According to DFT-r2SCAN, orthorhombic TiSi (Cmmm) has a volume of 14.4 Å³ per atom.
According to DFT-PBE, CsPbI2Br perovskite (P4/mmm) has a volume of 49.2 Å³ per atom. As measured, CsPbI2Br (P21/m) has a volume of 48.16 Å³/atom (295 K, diffraction).
At the rev-vdW-DF2 level, PbSnO2 (P4mm) shows a volume of 19.0 Å³ per atom.
According to PBE+D3(BJ), monoclinic HfSnSe2Te2 (Pm) has a volume of 28.4 Å³ per atom.
According to PET-MAD-S 1.6 (machine-learned potential), monoclinic NaSn2As2 (C2/m) has a volume of 25.6 Å³ per atom. In the lab, NaSn2As2 (R-3m) shows a volume of 25.55 Å³/atom (diffraction).
According to revPBE+D3(BJ), orthorhombic tridymite (SiO2) (C2221) has a volume of 12.9 Å³ per atom. When it is measured, the volume is 15.08 Å³/atom (diffraction).
According to DFT-PBE, HfZrO4 (Cmmm) has a volume of 12.9 Å³ per atom.
According to PET-OMat-S (machine-learned potential), triclinic SnGeSi4 (P-1) has a volume of 23.1 Å³ per atom.
At the DFT-PBEsol level, monoclinic ordered In0.75Al0.25P (Cm) shows a volume of 24.1 Å³ per atom.
At the DFT-PBEsol level, SrSi2-type BaSi2 shows a volume of 24.7 Å³ per atom. Experiment gives BaSi2 (P-3m1) a volume of 25.20 Å³/atom (diffraction).
At the DFT-PBEsol level, demicheleite-(I) (BiSI) shows a volume of 29.9 Å³ per atom. In the lab, it shows a volume of 29.62 Å³/atom (diffraction).
At the DFT-PBE level, monoclinic KNaGeAs2 (C2) shows a volume of 29.3 Å³ per atom.
At the PET-OMat-S (machine-learned potential) level, trigonal TiMoN2 (P-3m1) shows a volume of 9.9 Å³ per atom.
According to SevenNet-l3i5 (machine-learned potential), cubic SnZn3Hf4O12 (Im-3) has a volume of 12.2 Å³ per atom.
According to DFT-r2SCAN, M'-type LuTaO4 has a volume of 11.9 Å³ per atom. When LuTaO4 (P2/c) is measured, the volume is 11.92 Å³/atom (diffraction).
At the DFT-PBEsol level, Ca3AgAu2PSb2 (Pm) shows a volume of 22.0 Å³ per atom.
At the DFT (LDA) level, MoNi4 (I4/m) shows a volume of 10.9 Å³ per atom. In the lab, MoNi4 (I4/m) shows a volume of 11.66 Å³/atom (diffraction).
According to MACE-MPA-0+D3(BJ) (machine-learned potential), hexagonal CsNiCl3 (P63/mmc) has a volume of 26.8 Å³ per atom. Experimentally, it has a volume of 25.93 Å³/atom (100 K, diffraction).
According to MACE-MPA-0 (machine-learned potential), monoclinic ordered Hf0.5Ti0.5Si2 (Pm) has a volume of 15.2 Å³ per atom.
At the DFT-PBEsol level, Li2TaO2 (P-3m1) shows a volume of 9.0 Å³ per atom.
According to DFT-PBE, monoclinic VMoGe4 (P21/m) has a volume of 15.8 Å³ per atom.
According to PET-MAD-S 1.6 (machine-learned potential), orthorhombic ordered Ta0.25Nb0.75Ru (Cmmm) has a volume of 15.9 Å³ per atom.
According to PET-MAD-S 1.6+D3(BJ) (machine-learned potential), triclinic ordered Ga0.8Al0.2As0.3P0.1Sb0.6 (P1) has a volume of 25.7 Å³ per atom.
According to LDA+U, hexagonal BaMgBO3F (P-6) has a volume of 13.0 Å³ per atom.
According to DFT-PBEsol, monoclinic ordered Al0.5In0.3Ga0.2As (Pm) has a volume of 24.4 Å³ per atom.
According to PET-OMat-S (machine-learned potential), trigonal CrFeSb2 (P-3m1) has a volume of 18.8 Å³ per atom.
According to DFT-PBE, RbCuTe (P4/nmm) has a volume of 30.2 Å³ per atom.
According to PBE+D3(BJ), rhombohedral ordered InSe0.5S0.5 (R3m) has a volume of 27.4 Å³ per atom.
According to DFT (LDA), monoclinic BiSb3S3Te3 (Cm) has a volume of 27.3 Å³ per atom.
At the DFT-PBE level, rhombohedral ordered In0.5Ga0.5P0.5Sb0.5 (R3m) shows a volume of 28.4 Å³ per atom.
According to MACE-MPA-0 (machine-learned potential), ScInGaAlN4 (P2/m) has a volume of 10.7 Å³ per atom.
At the DFT-PBE level, orthorhombic Al3As2Sb (Imm2) shows a volume of 25.6 Å³ per atom.